First-principles data

We ran PBEsol on orthorhombic perovskite magnesium metagermanate (under uniaxial strain of -3% in the [001] direction) and found that its maximum first-shell bond length around germanium is 1.944 angstrom and its strain averaged over the two transverse directions is 0.757 %.

We ran PET-MAD-S 1.6 (machine-learned potential) on lead zirconate (space group Amm2, No. 38) (+2% biaxial strain parallel to (001)) and found that its V/N is 15.0 Å^3/atom. When unstrained PbZrO3 (Amm2) is measured, the volume is 14.36 Å³/atom (diffraction).

When rock-salt niobium carbide (space group Fm-3m, No. 225) (same cell size and shape as NbN) is calculated with LDA, the density of states N(E) averaged over approximately E<sub>F</sub> ± 0.2 eV is 0.338 states/eV per atom and the mean magnitude of the group velocity on the Fermi surface is 8.571 10⁵ m/s.

We ran LDA on NaLiTe (space group P4/nmm) and found that its elastic-constant Debye temperature T<sub>D</sub> is 242.5 K.

We ran B3LYP on 2H-tungsten diselenide (space group P6<sub>3</sub>/mmc, No. 194) and found that its theoretical lowest direct band-gap energy E<sub>dir</sub> is 2.584 eV. As measured, WSe2 (P63/mmc) has a smallest direct gap of 1.73 eV (2H).

We ran PET-MAD-S 1.6 (machine-learned potential) on Cd<sub>2</sub>Zn<sub>2</sub>Se<sub>3</sub>Te (space group Pmm2, No. 25) (sheared by +2.4% between the [001] and [010] axes) and found that its strain energy per atom is 1.309 meV/atom and its shear component of the stress tensor is 0.637 GPa.

We ran r2SCAN+D3(BJ)-ATM on magnesium chloride (space group Pnnm, No. 58) and found that its V/N is 21.3 Å^3/atom. As measured, MgCl2 (P-3m1) has a volume of 22.68 Å³/atom (diffraction).

We ran rVV10 on orthorhombic germanium monosulfide (space group Pnma, No. 62) and found that its mass per unit volume is 3.912 g/cm3, its average nearest-neighbor distance ⟨d<sub>NN</sub>⟩ is 2.486 angstrom, its unit cell dimension a is 10.81 angstrom, its lattice constant b is 3.724 angstrom, its lattice parameter c is 4.417 angstrom and its mean bond length between the Ge site and its 3 nearest neighbours is 2.487 angstrom. As measured, it has a density of 4.24 g/cm³ (single crystal, 298 K) and a = 10.44, b = 3.65, c = 4.3 Å (diffraction, on the paper's own axes).

We ran PBE+SOC on gray tin (tin) and found that its density of states N(E) averaged over approximately E<sub>F</sub> ± 0.2 eV is 0.075 states/eV per atom.

When Ni<sub>2</sub>Cu<sub>3</sub>Al<sub>3</sub> intermetallic (space group P4mm, No. 99) is calculated with MACE-MPA-0 (machine-learned potential), the V/N is 12.6 Å^3/atom.

When magnesium indium titanium sulfide (MgIn<sub>2</sub>TiS<sub>6</sub>) (space group R3, No. 146) is calculated with AM05, the directionally averaged hole effective mass (harmonic mean) is 1.851 m0.

When strontium titanium niobium oxide (Sr<sub>2</sub>TiNbO<sub>6</sub>) (space group I4/m, No. 87) (under uniaxial strain of +2% in the [100] direction) is calculated with r2SCAN, the theoretical E<sub>g</sub> is 0.00 eV.

We ran r2SCAN on MoSiC<sub>2</sub> (space group P3m1, No. 156) (under uniaxial strain of -1.5% in the [0001] direction) (remark: without LO-TO splitting) and found that its top zone-centre optical mode is 795 cm^-1.

We ran PBE on Au2Na (space group Fd-3m) (+1.5% uniaxial strain along [110], other dimensions held) and found that its density of states N(E) averaged over approximately E<sub>F</sub> ± 0.2 eV is 0.249 states/eV per atom, its strain energy per atom is 1.515 meV/atom and its uniaxial stress (tension positive) is 1.662 GPa.

We ran HSE06+D3(BJ)-ATM on scandium zinc aluminum oxide (ScZnAlO<sub>4</sub>) (space group R3m, No. 160) and found that its theoretical lowest direct band-gap energy E<sub>dir</sub> is 5.096 eV.

We ran r2SCAN on KLaSiS4 (space group P21/m) (-0.5% uniaxial strain along [100]) and found that its strain energy per atom is 0.106 meV/atom and its uniaxial stress (tension positive) is -0.215 GPa.

We ran r2SCAN+D3(BJ) on Ta2VMoS8 (space group Pmm2) and found that its formation energy is -1.13 eV/atom.

When titanium silicide (Ti<sub>3</sub>Si) (space group P4<sub>2</sub>/n, No. 86) is calculated with r2SCAN, the mass per unit volume is 4.391 g/cm3, the average nearest-neighbor distance ⟨d<sub>NN</sub>⟩ is 2.565 angstrom, the unit cell dimension a is 10.13 angstrom, the lattice parameter c is 5.065 angstrom and the mean distance between the Ti site and its first-shell neighbors is 2.915 angstrom. In experiments on it, a = 10.206, c = 5.069 Å (Ti3P type).

We ran r2SCAN on Ga<sub>3</sub>AlSb<sub>2</sub>As<sub>2</sub> (space group Pmm2, No. 25) (+3% biaxial strain parallel to (100)) and found that its V/N is 27.0 Å^3/atom.

We ran GFN1-xTB (tight binding) on SiC (space group P3m1) (+1.5% biaxial strain in the (10-10) plane) and found that its directionally averaged hole effective mass (harmonic mean) is 0.902 m0, its strain energy per atom is 7.023 meV/atom and its mean in-plane normal stress in the tension-positive convention is 6.523 GPa. As measured, unstrained SiC (4H, P63mc) has a hole mass of 1 m_e (density-of-states).

When PbZnSSe (space group Pmm2, No. 25) is calculated with PBE, the theoretical E<sub>g</sub> is 0.27 eV.

We ran MACE-MPA-0 (machine-learned potential) on AlSi<sub>2</sub>NbO<sub>8</sub> (space group I-4m2, No. 119) and found that its softest optical mode frequency at q = 0 (negative if unstable) is -27.95 cm^-1.

We ran PBEsol on cubic tin monophosphide (under uniaxial strain of -4.5% in the [001] direction) and found that its softest optical mode frequency at q = 0 (negative if unstable) is 76.97 cm^-1.

When zinc-blende CuCl (space group F-43m) (+4.5% uniaxial strain along [110], other dimensions held) is calculated with PBE, the theoretical lowest direct band-gap energy E<sub>dir</sub> is 0.439 eV. As measured, unstrained CuCl (F-43m) has a band gap of 3.4 eV (0 K).